We ran HISS on MgBeSe2 (Cm) and found that its calculated band gap E_g is 4.05 eV.
We ran PBEsol on Ag2FeSnS4 (No. 31) (remark: not the ground state) and found that its heat of formation is -0.25 eV/atom. Experimentally, Ag2FeSnS4 (I-42m) has a formation enthalpy of -322.1 kJ/mol (298 K, solid-state EMF).
When the neutral W vacancy (V_W) (site 2 of 3) in TaW5Mo4 (No. 123) (periodic cell with 40 atoms) is calculated with r2SCAN, the average outward relaxation of the first-neighbor shell around the defect is -0.040 Å and the maximum change in position of a host atom is 0.058 Å.
When Ca2Cu3Ga (No. 194) is calculated with r²SCAN+SOC, the density of states N(E) averaged over approximately E_F ± 0.4 eV is 0.430 states/eV per atom.
We ran PBEsol on Y3PdAg2 (P4/mmm) and found that its density of states N(E) averaged over approximately E_F ± 0.2 eV is 0.720 states/eV per atom, its Hill shear modulus is 30.71 GPa, its Young's modulus E in the Hill approximation is 82.00 GPa, its elastic stiffness constant C11 is 116.2 GPa, its elastic stiffness constant C12 is 69.03 GPa and its elastic stiffness constant C13 is 64.86 GPa.
When the neutral As vacancy (V_As) (site 6 of 7) in Ga3Al5As7Sb (No. 8) (pure-element reservoirs, 32-atom supercell) is calculated with r2SCAN, the ΔE_f is 4.20 eV.
When Cd substituting for Sb (5-fold site) in Sr2Ir4SnSb3 (C222) (1 in 9) is calculated with r2SCAN, the lattice parameter a is 6.374 Å, the lattice constant b is 6.409 Å, the c is 10.83 Å, the average nearest-neighbor distance at the 5-coordinate dopant site is 2.780 Å and the ΔV/V (per-atom volumes) is 0.840 %.
We ran r2SCAN on La substituting for Y (site 1 of 2) in Y3Sc2InN6 (C2/m) (1 in 9) (remark: doubtful: the cells may differ in a second way, such as a distortion that only some of them made, so their differences needn't come from the stated change) and found that its calculated width of the largest electronic gap close to E_F is 1.091 eV and its calculated E_LUMO − E_HOMO is 1.091 eV.